Calculated properties

In the lab, InAs (F-43m) shows a volume of 27.79 Å³/atom (diffraction).
Q: What does DFT-PBE give for 2H-indium monoarsenide?
A: The volume is 30 Å³/atom.